DFT results

[MACE-MPA-0 (machine-learned potential)] AgAuCu4 (C2/m), 2 + 2 superlattice: volume = 14 Å³/atom
[r²SCAN] TaVMo2Mn2Ge2 (P-4m2), 1 + 1 superlattice (remark: doubtful): density of states within about 0.4 eV of the Fermi level = 0.515 states/eV per atom, spin polarisation near the Fermi level = -81.21 %, largest spin moment on one atom = 2.232 μB
[PET-OMat-S (machine-learned potential)] Ni2GaSnAl (P2/m), 1 + 1 superlattice: bulk modulus = 114 GPa
[rVV10] MgZrCo2Ni2 (P-4m2), 2 + 2 superlattice: calculated band gap = 0.0 eV
[r2SCAN+rVV10] TaMnO2F4 (P4/mmm), 1 + 1 superlattice (remark: doubtful: it includes the strain energy of another functional's geometry): energy of formation = -2.8 eV/atom
[MACE-MPA-0 (machine-learned potential)] Zr6CN2 (P-31m): volume = 17 Å³/atom
[LDA (VWN)] Pd5Pt5Ru2 (Pmmm), 1 + 1 superlattice: density of states within about 0.4 eV of the Fermi level = 1.518 states/eV per atom
[DD-r2SCANH] cubic perovskite calcium titanate: calculated band gap = 3.7 eV; vs lab value: CaTiO3 (Pnma): band gap 3.4 eV (single crystal)
[r²SCAN] MgHf2C (R-3m): volume = 18 Å³/atom
[HSE06] PdPtAuZn (P4/mmm), 1 + 1 superlattice: calculated band gap = 0.0 eV
[PBEsol] BaMg2Co (Cmcm): net moment = 0.1 μB/atom
[PBEsol] BaSrAu2P2 (Pmm2), 2 + 2 superlattice: volume = 24 Å³/atom